Within rSCAN, Ga<sub>5</sub>AlP<sub>5</sub>Sb in Pmm2 is found to have a calculated max. energy gap near E<sub>F</sub> of 1.091 eV and a calculated E<sub>LUMO</sub> − E<sub>HOMO</sub> of 1.091 eV.
Within r2SCAN+rVV10, a neutral S vacancy (site 4 of 6) in W3MoS6Te2 in P3m1 (36-atom cell) is found to have a calculated max. energy gap near E<sub>F</sub> of 0.206 eV and a calculated E<sub>LUMO</sub> − E<sub>HOMO</sub> of 0.000 eV.
A neutral Na monovacancy (V<sub>Na</sub>) (site 1 of 5) in Na<sub>4</sub>NiTeO<sub>6</sub> in P-1 (48-atom supercell) was studied in r2SCAN+rVV10, where its calculated max. energy gap near E<sub>F</sub> equals 2.058 eV and its calculated E<sub>LUMO</sub> − E<sub>HOMO</sub> equals 0.037 eV.
The neutral Cd self-interstitial (Cd<sub>i</sub>) in MgCd<sub>7</sub>S<sub>4</sub>Se<sub>4</sub> in P1 (32-atom supercell) was studied in HSE06 hybrid DFT, where its calculated max. energy gap near E<sub>F</sub> equals 1.210 eV and its calculated E<sub>LUMO</sub> − E<sub>HOMO</sub> equals 0.122 eV.
Substitutional Sn on the Si site (Sn<sub>Si</sub>) (site 1 of 2) in GeSi<sub>2</sub>N<sub>4</sub> in P2<sub>1</sub>/m (site fraction 1/8) was studied in evGW@r2SCAN, where its calculated max. energy gap near E<sub>F</sub> equals 5.493 eV and its calculated E<sub>LUMO</sub> − E<sub>HOMO</sub> equals 5.493 eV.
BaSe<sub>3</sub> in Cmcm was studied in DD-RSH-CAM, where its calculated max. energy gap near E<sub>F</sub> equals 1.478 eV and its calculated E<sub>LUMO</sub> − E<sub>HOMO</sub> equals 1.478 eV. When BaSe3 (P-421m) is measured, the band gap is 1.6 eV (powder, optical absorption edge).
Within r2SCAN+rVV10, In substituting for Cr in MgCrF6 in R-3 (1 in 4) (remark: doubtful: the result may have an error that comes from the set-up or the analysis) is found to have a calculated max. energy gap near E<sub>F</sub> of 1.190 eV.
Within HSE06 hybrid DFT, a neutral Ga monovacancy (V<sub>Ga</sub>) (site 2 of 3) in Ga<sub>3</sub>Al<sub>5</sub>P<sub>7</sub>As in R3m (48-atom supercell) (remark: doubtful: the run may have ended in a false, metastable or unconverged electronic or spin state) is found to have a calculated max. energy gap near E<sub>F</sub> of 1.159 eV and a calculated E<sub>LUMO</sub> − E<sub>HOMO</sub> of 0.000 eV.
A neutral Se vacancy in TlCuMnSe2 in I-4m2 (25-atom cell) was studied in r2SCAN0 (remark: not the ground state), where its calculated max. energy gap near E<sub>F</sub> equals 1.817 eV, its calculated E<sub>LUMO</sub> − E<sub>HOMO</sub> equals 1.817 eV, its total magnetization of the cell equals 25 Bohr magnetons and its maximum spin magnetic moment on a single atom equals 4.618 Bohr magnetons.
Within HSE06 hybrid DFT, Na<sub>2</sub>CoF<sub>2</sub>Cl<sub>2</sub> in C2/m (remark: doubtful) is found to have a calculated max. energy gap near E<sub>F</sub> of 4.630 eV.
Sr<sub>2</sub>HgP<sub>2</sub> in Cmc2<sub>1</sub> was studied in vdW-DF-cx, where its calculated max. energy gap near E<sub>F</sub> equals 0.382 eV and its calculated E<sub>LUMO</sub> − E<sub>HOMO</sub> equals 0.382 eV.
Within N12-SX, substitutional Hf on the Sn site (Hf<sub>Sn</sub>) in Ruddlesden–Popper Ba<sub>3</sub>Sn<sub>2</sub>O<sub>7</sub> (site fraction 1/4) is found to have a calculated max. energy gap near E<sub>F</sub> of 4.549 eV and a calculated E<sub>LUMO</sub> − E<sub>HOMO</sub> of 4.549 eV.
In<sub>2</sub>Al<sub>4</sub>As<sub>3</sub>Sb<sub>3</sub> in P1 was studied in HISS, where its calculated max. energy gap near E<sub>F</sub> equals 1.400 eV and its calculated E<sub>LUMO</sub> − E<sub>HOMO</sub> equals 1.400 eV.
A neutral Ge vacancy (site 5 of 5) in Ge5Se2Te3 in Cm (30-atom cell) was studied in r2SCAN meta-GGA, where its calculated max. energy gap near E<sub>F</sub> equals 0.639 eV and its calculated E<sub>LUMO</sub> − E<sub>HOMO</sub> equals 0.000 eV.
A gold-for-nickel substitution (Au_Ni) in BaNiO₃ in P6₃mc, No. 186 (1 out of 6) was studied in PBEsol+SOC, where its calculated max. energy gap near E<sub>F</sub> equals 0.886 eV and its calculated E<sub>LUMO</sub> − E<sub>HOMO</sub> equals 0.000 eV.
Substitutional As on the Ga site (As<sub>Ga</sub>) in chalcopyrite CuGaTe<sub>2</sub> in I-42d (site fraction 1/8) was studied in CAM-B3LYP, where its calculated max. energy gap near E<sub>F</sub> equals 3.171 eV and its calculated E<sub>LUMO</sub> − E<sub>HOMO</sub> equals 3.171 eV. In the lab, undoped CuGaTe2 (chalcopyrite, I-42d) shows a band gap of 1.23 eV.
Substitutional Mo on the vanadium site (Mo<sub>V</sub>) in MnBiVO<sub>5</sub> in P-1 (site fraction 1/4) was studied in HSE06 hybrid DFT, where its calculated max. energy gap near E<sub>F</sub> equals 1.692 eV, its calculated E<sub>LUMO</sub> − E<sub>HOMO</sub> equals 1.692 eV, its total magnetization of the cell equals 1 Bohr magnetons and its maximum spin magnetic moment on a single atom equals 4.405 Bohr magnetons. In experiments on undoped MnBiVO5 (P-1), the band gap is 1.8 eV (powder, diffuse reflectance).
Within HSE06 hybrid DFT, a neutral Ti-on-Hf antisite defect (Ti<sub>Hf</sub>) (site 2 of 2) in Hf<sub>2</sub>TiVO<sub>8</sub> in Pmmm (36-atom supercell) (remark: doubtful) is found to have a calculated max. energy gap near E<sub>F</sub> of 2.403 eV.
Within HSE06 hybrid DFT, substitutional C on the N site (C<sub>N</sub>) (next to 1 Ga, 2 Ge and 1 Zn) in Zn<sub>3</sub>Ga<sub>2</sub>Ge<sub>3</sub>N<sub>8</sub> in P-4 (site fraction 1/16) is found to have a calculated max. energy gap near E<sub>F</sub> of 1.518 eV, a calculated E<sub>LUMO</sub> − E<sub>HOMO</sub> of 0.544 eV, a total magnetization of the cell of 1 Bohr magnetons and a maximum spin magnetic moment on a single atom of 0.388 Bohr magnetons.
Substitutional Co on the Bi site (Co<sub>Bi</sub>) in GeBi<sub>2</sub>Te<sub>4</sub> in R-3m (site fraction 1/8) was studied in MS2, where its calculated max. energy gap near E<sub>F</sub> equals 0.599 eV and its calculated E<sub>LUMO</sub> − E<sub>HOMO</sub> equals 0.599 eV. Measurements on undoped GeBi2Te4 (R-3m) find a band gap of 0.2 eV (0 K).
P_N in CaSnN₂ in I4̄2d (1 out of 16) was studied in HISS, where its calculated max. energy gap near E<sub>F</sub> equals 2.882 eV and its calculated E<sub>LUMO</sub> − E<sub>HOMO</sub> equals 2.882 eV. In experiments on undoped CaSnN2 (R-3m), the band gap is 2.3 eV (UV-vis diffuse reflectance).
Within r2SCAN+rVV10, SiN2 in Pa-3 is found to have a calculated max. energy gap near E<sub>F</sub> of 5.750 eV and a calculated E<sub>LUMO</sub> − E<sub>HOMO</sub> of 5.750 eV.
Within mBJ, substitutional Au on the Cd site (Au<sub>Cd</sub>) (site 1 of 2) in ordered Mg<sub>0.625</sub>Cd<sub>0.375</sub>S in P-4 (site fraction 1/6) is found to have a calculated max. energy gap near E<sub>F</sub> of 2.751 eV and a calculated E<sub>LUMO</sub> − E<sub>HOMO</sub> of 0.000 eV.
Within CAM-B3LYP, InGaBAs<sub>3</sub> in Imm2 is found to have a calculated max. energy gap near E<sub>F</sub> of 3.174 eV and a calculated E<sub>LUMO</sub> − E<sub>HOMO</sub> of 3.174 eV.
Substitutional Te on the Lu site (Te<sub>Lu</sub>) in M'-LuTaO<sub>4</sub> in P2/c (site fraction 1/4) was studied in optPBE-vdW, where its calculated max. energy gap near E<sub>F</sub> equals 2.817 eV and its calculated E<sub>LUMO</sub> − E<sub>HOMO</sub> equals 0.000 eV.
Within HSE06 hybrid DFT, a neutral Cs monovacancy (V<sub>Cs</sub>) (8-fold site) in Cs<sub>4</sub>SrSn<sub>3</sub>Se<sub>9</sub> in R3 (34-atom supercell) is found to have a calculated max. energy gap near E<sub>F</sub> of 2.240 eV, a calculated E<sub>LUMO</sub> − E<sub>HOMO</sub> of 0.194 eV, a total magnetization of the cell of 1 Bohr magnetons and a maximum spin magnetic moment on a single atom of 0.252 Bohr magnetons.
Ga<sub>3</sub>AlSiO<sub>8</sub> in Cm was studied in PBE0, where its calculated max. energy gap near E<sub>F</sub> equals 5.726 eV and its calculated E<sub>LUMO</sub> − E<sub>HOMO</sub> equals 5.726 eV.
LaY<sub>5</sub>Ta<sub>2</sub>O<sub>14</sub> in P1 (close dopant pair) was studied in HSE06 hybrid DFT, where its calculated max. energy gap near E<sub>F</sub> equals 5.219 eV and its calculated E<sub>LUMO</sub> − E<sub>HOMO</sub> equals 5.219 eV.
Within DFT (PBEsol), substitutional Sb on the Hf site (Sb<sub>Hf</sub>) (next to 6 S) in a sheet of Hf<sub>2</sub>TiS<sub>5</sub>Se (16.7% Sb substitution) (remark: doubtful) is found to have a calculated max. energy gap near E<sub>F</sub> of 0.215 eV.
Within DD-RSH-CAM, substitutional Au on the Al site (Au<sub>Al</sub>) in 3C-AlN (site fraction 1/16) is found to have a calculated max. energy gap near E<sub>F</sub> of 2.809 eV, a calculated E<sub>LUMO</sub> − E<sub>HOMO</sub> of 0.000 eV, a total magnetization of the cell of 2 Bohr magnetons and a maximum spin magnetic moment on a single atom of 0.430 Bohr magnetons. Experimentally, undoped AlN (zinc blende, F-43m) has a band gap of 5.34 eV (indirect).
Within HSE06 hybrid DFT, Tl<sub>3</sub>ClBr<sub>2</sub> in C2/m is found to have a calculated max. energy gap near E<sub>F</sub> of 3.074 eV and a calculated E<sub>LUMO</sub> − E<sub>HOMO</sub> of 3.074 eV.
Within HSE06 hybrid DFT, substitutional Ga on the Cd site (Ga<sub>Cd</sub>) in Rb<sub>2</sub>SrCdAs<sub>2</sub> in P-4m2 (site fraction 1/4) is found to have a calculated max. energy gap near E<sub>F</sub> of 0.737 eV and a calculated E<sub>LUMO</sub> − E<sub>HOMO</sub> of 0.000 eV.